First-principles data

crystal  symmetry  case  theory  remark  calculated energy gap [eV]  observed
SnPbSi2Ge4  I-4  -  HSE06  -  0.48  -
Pb2HfSnO6  P4/mmm  at 20 GPa  PBE0@PBE  -  4.31  -
A15 Zr3Au  Pm-3n  -  revPBE  -  0.00  band gap 0 eV (a metal, no gap)
ordered Ba0.25Sr0.75SiN2  Cm, no. 8  -  revPBE+D3(BJ)  -  2.88  -
ordered Hf0.5Ti0.5S2  P-4m2, no. 115  under an applied pressure of 12 GPa  AM05  doubtful: the gap is so narrow that the bands may be crossed or inverted  0.09  -
cubic Mo4GaSe8  -  +1% (111) biaxial strain  PBEsol  doubtful: the gap is so narrow that the bands may be crossed or inverted  0.11  -
rock salt InN  -  -  r²SCAN  -  0.48  InN (P63mc): band gap 0.7 eV (photoluminescence)
HfSnS2Se2  -  sheet, +6% biaxial strain in its plane  HSE06  -  0.47  -
TaMoSe3Te  -  2D sheet, under an in-plane biaxial strain of -1%  PBEsol  -  0.00  -
thortveitite-type In2Si2O7  -  under an applied pressure of 12 GPa  HSE06@PBE  -  5.08  -
ordered MoTe1.75S0.25  Cm, no. 8  +3% (001) biaxial strain  HSE06@PBE  doubtful: the step to a band edge, which was taken from another method's bands, may not hold here  1.08  -
ordered Nb0.5Ta0.5MoS4  P-6m2, no. 187  under an applied pressure of 4 GPa  LDA  -  0.00  -